When Tc$_{2}$VGe in Fm-3m, no. 225 is calculated with r²SCAN, the density ρ is 9.69 g/cm³, the formation energy with respect to competing phases is -57 meV/atom, the atomisation energy per atom is 5.64 eV atom⁻¹ and the DOS at the Fermi level is 0.47 per eV per atom. When TlLiCl$_{4}$ in C2/m, no. 12 is calculated with r2SCAN+rVV10, the calculated E$_{gap}$ is 2.44 eV. We ran r2SCAN+U on Co$_{2}$Ba$_{3}$O$_{6}$ in I4/mmm, no. 139 and found that its ΔH$_{f}$ is -2.18 eV atom⁻¹. We ran r2SCAN+U+rVV10 on TiCl3 in C2/c and found that its site magnetic moment (max.) is 0.85 μB, its saturation magnetization is 0.13 T and its FM stabilisation energy against the most favourable competing order is 4 meV per magnetic atom. We ran r²SCAN on SnAuLa in P6$_{3}$mc, no. 186 and found that its incompressibility is 74 GPa. When FeMoCl6 in Cc (transition: Curie) is calculated with r2SCAN linear response, the Weiss temperature from linear-response exchange parameters is -348 K, the magnon band width W$_{mag}$ (linear-response method) is 72 meV and the spin stiffness D from linear-response theory is 271 meV Å². We ran DD-r2SCANH with spin-orbit coupling on monoclinic indium niobate and found that its calculated E$_{gap}$ is 5.59 eV. We ran r²SCAN on TaFeMnO$_{6}$ in P-42$_{1}$m, no. 113 and found that its ΔH$_{f}$ is -2.31 eV atom⁻¹. When Co$_{4}$Ti$_{3}$Si$_{4}$ in Immm, no. 71 is calculated with GGA-PBE, the magnetization M is 0.00 μ_B/atom. We ran r2SCAN+U on Mn$_{3}$Sb$_{2}$O$_{6}$ in P1, no. 1 and found that its calculated E$_{gap}$ is 2.12 eV. When PdGa5 (I4/mcm) is measured, the volume is 17.33 Å³/atom (diffraction). When PdGa5 in I4/mcm is calculated with r²SCAN, the mean atomic volume is 17.1 Å^3/atom. When Cr$_{5}$Li$_{4}$Na$_{6}$F$_{24}$ in I4$_{1}$/a, no. 88 is calculated with r2SCAN+U (remark: the magnetic order is undecided), the magnetization M is 0.41 μ_B/atom. We ran r²SCAN on V$_{3}$Ca$_{2}$O$_{5}$ in P4$_{2}$/m, no. 84 and found that its ΔH$_{f}$ is -2.57 eV atom⁻¹. When Ni$_{2}$SrP$_{2}$ in I4/mmm, no. 139 is calculated with r²SCAN, the density ρ is 5.28 g/cm³, the formation energy with respect to competing phases is -1 meV/atom, the atomisation energy per atom is 4.45 eV atom⁻¹ and the DOS at the Fermi level is 0.59 per eV per atom. When NbV2Cl7 in C2/m is calculated with r2SCAN+U+rVV10, the calculated direct band gap is 0.82 eV. We ran r2SCAN+rVV10 on BeGa2Te4 in I-4 and found that its calculated E$_{gap}$ is 1.16 eV. We ran r2SCAN+U on MnFeF5·2H2O in Imma and found that its incompressibility is 57 GPa. We ran r²SCAN on PtCaSi in P2$_{1}$3, no. 198 and found that its ΔH$_{f}$ is -1.07 eV atom⁻¹. We ran r²SCAN on wurtzite-stannite copper zinc germanium selenide and found that its magnetization M is 0.00 μ_B/atom. When ZnEu$_{2}$H$_{4}$Br$_{2}$ in C2, no. 5 is calculated with r2SCAN+U, with Eu²⁺ and U = 5 eV, the energy position of the first unoccupied 4f state from r²SCAN+U is 10.8 eV and the highest filled 4f level in r2SCAN+U is 0.4 eV. When ZnAgCs$_{2}$F$_{6}$ in P4$_{2}$/mnm, no. 136 is calculated with r²SCAN, the calculated E$_{gap}$ is 0.65 eV. When Tl$_{2}$Na$_{5}$Cl$_{7}$ in Cmmm, no. 65 is calculated with r²SCAN, the mean atomic volume is 25.2 Å^3/atom. We ran r²SCAN on BaAg$_{2}$S$_{2}$ in P-3m1, no. 164 and found that its calculated direct band gap is 1.38 eV. In the lab, ZnFe2O4 (Fd-3m) shows a volume of 10.74 Å³/atom (diffraction). When spinel zinc ferrite in Fd-3m, no. 227 is calculated with r²SCAN, the mean atomic volume is 10.7 Å^3/atom. When MnNi$_{2}$S$_{3}$ in P6$_{3}$/mcm, no. 193 is calculated with r²SCAN, the magnetization M is 0.00 μ_B/atom. We ran r²SCAN on Gd$_{3}$AsO$_{3}$ in C2/m, no. 12 and found that its ΔH$_{f}$ is -3.10 eV atom⁻¹. When BaCaMn2O6 in P-62c is calculated with r²SCAN, the density ρ is 5.37 g/cm³, the formation energy with respect to competing phases is 49 meV/atom and the atomisation energy per atom is 5.34 eV atom⁻¹. When Er3NiAl3Si2 in P-62m is calculated with r²SCAN, the mean atomic volume is 18.2 Å^3/atom. As measured, LiMnO2 (Pmmn) has a formation enthalpy of -839.4 kJ/mol (powder, 300 K). We ran r2SCAN+U on lithium manganese(III) oxide in I4$_{1}$/amd, no. 141 and found that its ΔH$_{f}$ is -2.15 eV atom⁻¹. Experimentally, FeNbO4 (phase not stated) has an optical gap of 2.05 eV (indirect, photoelectrolysis quantum efficiency). When FeNbO4 in C2/m is calculated with PBEsol+DMFT at 600 K, paramagnetic, the maximum DMFT instantaneous local moment √⟨m_z²⟩ is 4.72 μB, the maximum persistent local moment μ$_{loc}$ (one Cartesian component, paramagnetic DMFT) is 4.7 μB and the PM-phase electronic gap within DMFT is 2.5 eV. Experiment gives MnBr2 (P-3m1) a density of 4.385 g/cm³ (298 K, specific gravity 25/4 C) and a cohesive energy of 3.09 eV per atom (heats of formation). We ran r2SCAN+rVV10 on manganese(II) bromide in P2/m, no. 10 and found that its density ρ is 4.64 g/cm³, its formation energy with respect to competing phases is 31 meV/atom and its atomisation energy per atom is 3.33 eV atom⁻¹. When BiAgK$_{2}$ in Cmcm, no. 63 is calculated with r²SCAN, the calculated E$_{gap}$ is 1.15 eV.